formula; space group; system; theory; remark; calculated E_gap [eV]; experiment
Cs₂AuCuTeSe; Cm, No. 8; superlattice, 1/1 stacking; DD-r²SCANH; -; 3.24; -
Ta₃Nb₃Pt₂; R32, No. 155; superlattice, 1/1 stacking; TPSS; -; 0.00; -
K₆OSeS; P3m1, No. 156; superlattice, 1/1 stacking; DFT (LDA); -; 1.58; -
LiLuPdGe; F-43m; -; LDA (VWN); -; 0.41; -
D019 Ni₃Sn; -; -; DFT-r2SCAN; -; 0.00; band gap = 0 eV (metallic, no gap)
GaSe; -; atomically thin sheet, 180°-twisted bilayer, Se-on-Se stacking; r²SCAN+D4; -; 2.06; -
HfTiPd6; P4/mmm; 1 + 1 superlattice; r²SCAN+SOC; -; 0.00; -
ScSb; P6₃/mmc, No. 194; -; mBEEF; -; 0.00; -
UCo₂Pt₂Sn; Imm2, No. 44; superlattice, 1/1 stacking; DFT-PBEsol; doubtful; 0.00; -
LaCuAuGaGe; Imm2, No. 44; superlattice, 3/3 stacking; BLYP; -; 0.00; -
ZrGeO4; I41/amd; -; DFT-HSE06; -; 6.40; -
Mn₂Mo₂Fe; P4/m, No. 83; superlattice, 1/1 stacking; PBEsol+DMFT; -; 0.00; -
Cu₃Sn; I4/mmm, No. 139; -; DFT-HSE06; -; 0.00; Cu3Sn (Cmcm): band gap = 0 eV (metallic, no gap)
FeCo₄ZnGa₂; P4/mmm, No. 123; -; DFT-HSE06; -; 0.00; -
La₂Ni₂SnSiN₂; P4mm, No. 99; superlattice, 1/1 stacking; DFT (LDA); -; 0.00; -
CoNi; P4/nmm; -; r²SCAN+rVV10; -; 0.00; -
AgCu₂Br₄; P4̄2m, No. 111; -; vdW-DF3-opt2; -; 0.00; -
Mg₂GeSiN₄; I4̄, No. 82; -; optPBE-vdW; -; 3.33; -
SnPbO₂; Pm, No. 6; superlattice, 3/3 stacking; DFT-HSE06; -; 2.32; -
InAl₂PSb₂; Imm2, No. 44; -; rSCAN; -; 1.21; -
Ni2TeSe3S3; P31m; 1 + 1 superlattice; PBEsol+DMFT; -; 0.00; -
MnFeNi₄GaSi; P4/mmm, No. 123; superlattice, 3/3 stacking; DFT-HSE06; -; 0.00; -
Ti₂Fe₂Ir₂AlGa; P4̄m2, No. 115; superlattice, 2/2 stacking; DFT-HSE06; -; 1.51; -
antiperovskite Sr₃SnO; Pm3̄m, No. 221; -; r²SCAN+rVV10; doubtful: the gap is so narrow that the bands may be crossed or inverted; 0.02; -